DFT results

According to GGA-PBEsol, ZrTi2WC4 in C2/m has a bulk modulus of 287 GPa.

At the SevenNet-0 (machine-learned potential) level, SrMgGa4 in P6/mmm shows a bulk modulus of 37 GPa.

Experiment gives CrB4 (Pnnm) a bulk modulus of 232 GPa. At the MACE-MPA-0 (machine-learned potential) level, CrB4 in Pnnm shows a bulk modulus of 328 GPa.

Experiment gives Li2IrO3 (C2/m) a bulk modulus of 106 GPa (single crystal, synchrotron single-crystal XRD to 3.8 GPa). At the SevenNet-l3i5 (machine-learned potential) level, honeycomb lithium iridate shows a bulk modulus of 103 GPa.

According to PET-OMat-S (machine-learned potential), SrZn2In in R3m has a bulk modulus of 38 GPa.

At the PET-OMat-S (machine-learned potential) level, Hf2Ti4PdSb in Pm shows a bulk modulus of 118 GPa.

At the MACE-MPA-0 (machine-learned potential) level, Zr4Ta2C5 in C2/m shows a bulk modulus of 231 GPa.

At the Stillinger-Weber (force field) level, ordered Cd0.4Zn0.6Se0.4Te0.6 in Cm shows a bulk modulus of 55 GPa.

According to r²SCAN, ordered Mg0.25Zn0.75Se0.5S0.5 in Cmm2 has a bulk modulus of 67 GPa.

At the PET-OMat-S (machine-learned potential) level, Ni3AgSn3 in Cm shows a bulk modulus of 97 GPa.

According to EAM (force field), TaPt2Ni in Pmmn has a bulk modulus of 204 GPa.

At the GGA-PBEsol level, Cs3Rb2AuBiSb in R3m shows a bulk modulus of 15 GPa.

According to vdW-DF2, PbFCl-type barium hydride chloride has a bulk modulus of 34 GPa.

At the GGA-PBEsol level, In4PAsBi2 in Amm2 shows a bulk modulus of 45 GPa.

According to GGA-PBEsol, Zr3Rh2PdAl3 in P-62m has a bulk modulus of 156 GPa.

At the MACE-MPA-0 (machine-learned potential) level, AlSnS2 in R-3m shows a bulk modulus of 58 GPa.

At the PET-OMat-S (machine-learned potential) level, Sn3GeCSi7 in Cm shows a bulk modulus of 72 GPa.

According to MACE-MPA-0 (machine-learned potential), CoPt5 in Cmmm has a bulk modulus of 256 GPa.

At the SevenNet-0 (machine-learned potential) level, RbLiZnO2 in C2/m shows a bulk modulus of 50 GPa.

At the PET-MAD-S 1.6 (machine-learned potential) level, SrZn2F6 in P-31m shows a bulk modulus of 74 GPa.

According to PET-OMat-S (machine-learned potential), Zr3Nb3Sn2Pb in P-62m has a bulk modulus of 127 GPa.

At the GGA-PBEsol level, Ti2Co3IrPt2 in C2/m shows a bulk modulus of 184 GPa.

According to PET-OMAD-S (machine-learned potential), Ti6SnSb2 in P-62m has a bulk modulus of 113 GPa.

At the PET-OMat-S+D3(BJ) (machine-learned potential) level, Rb5CuBiSb in R3m shows a bulk modulus of 15 GPa.